When BaLaPd2Sb2 (P-3m1) is calculated with r2SCAN+rVV10, the elastic constant C<sub>11</sub> is 132 GPa, the elastic constant C<sub>12</sub> is 84.1 GPa, the elastic constant C<sub>13</sub> is 37.1 GPa, the elastic constant C<sub>33</sub> is 90.6 GPa, the elastic constant C<sub>44</sub> is 30.2 GPa and the elastic constant C<sub>14</sub> is 1.2 GPa. We ran HSE06 hybrid DFT on Sn<sub>3</sub>Sr<sub>2</sub>BaO<sub>9</sub> (C2, no. 5) and found that its theoretical energy gap is 3.17 eV. We ran r2SCAN meta-GGA on GaInCa<sub>3</sub> (Cmcm, no. 63) and found that its per-atom electron population of the occupied Ga(4p) states is 2.9 and its E<sub>F</sub>-referenced center of mass of the occupied Ga 4p partial DOS is -1.48 eV. We ran HSE06 hybrid DFT on NbSr<sub>3</sub>NaO<sub>6</sub> (R-3c, no. 167) and found that its theoretical energy gap is 4.95 eV. Experimentally, CuYS2 (Pnma) has a volume of 21.06 Å³/atom (diffraction). We ran r2SCAN meta-GGA on CuYS<sub>2</sub> (P-42<sub>1</sub>m, no. 113) and found that its cell volume per atom is 20.5 Å³ per atom. When GaMgBa (P-62m, no. 189) is calculated with r2SCAN meta-GGA, the NN Mg–Ga separation is 3.03 Å and the NN Ba–Ga separation is 3.41 Å. We ran r2SCAN meta-GGA on Nb<sub>2</sub>Eu<sub>2</sub>O<sub>7</sub> (C2/m, no. 12) and found that its hole eff. mass (6° from ab-plane normal) is 20 m₀, its hole effective mass at 6 degrees from the crystallographic a direction is 23 m₀ and its effective hole mass parallel to b is 48 m₀. When C<sub>6</sub>H<sub>12</sub>PN<sub>3</sub> (R3m, no. 160) is calculated with r2SCAN+rVV10, the formation enthalpy is -0.05 eV/atom. We ran r2SCAN meta-GGA on Mg6CuAg (I4/mmm) and found that its formation enthalpy is -0.06 eV/atom. When ScY<sub>3</sub> (Imm2, no. 44) is calculated with r2SCAN meta-GGA, the Sc local moment is 0.56 μ_B. We ran r2SCAN meta-GGA on RhCoV<sub>2</sub> (P4/mmm, no. 123) and found that its elastic constant C<sub>11</sub> is 267 GPa, its elastic constant C<sub>12</sub> is 187 GPa, its elastic constant C<sub>13</sub> is 190 GPa, its elastic constant C<sub>33</sub> is 351 GPa, its elastic constant C<sub>44</sub> is 117 GPa and its elastic constant C<sub>66</sub> is 103 GPa. We ran r2SCAN+U on orthoferrite EuFeO3 (Pnma) and found that its Pugh ratio (K/G) is 2.20, its v<sub>l</sub> is 6.35 km/s, its transverse elastic wave velocity v<sub>t</sub> is 3.37 km/s, its average sound speed v<sub>avg</sub> is 3.77 km/s, its Debye temperature θ<sub>D</sub> is 496 K and its minimal lattice thermal conductivity (k<sub>min</sub>) is 1.4 W m⁻¹ K⁻¹.